[DFT (PBE)] CaIrO3 (Cmcm): Ir spin magnetic moment ms = 0.34 μ_B
[HSE06+D3] alpha-IrNa2O3: Ir spin magnetic moment ms = 0.49 μ_B; vs lab value: ordered moment = 0.22 μB (for Ir, at a low temperature, by neutron diffraction, on a single crystal)
[HSE06 hybrid DFT] B2 IrY (Pm-3m, No. 221): Ir spin magnetic moment ms = 0.66 μ_B
[optB86b-vdW] alpha-Li2IrO3 (C2/m): Ir spin magnetic moment ms = 0.51 μ_B; vs lab value: ordered moment = 0.4 μB (for Ir, 5.9 K, neutron powder diffraction)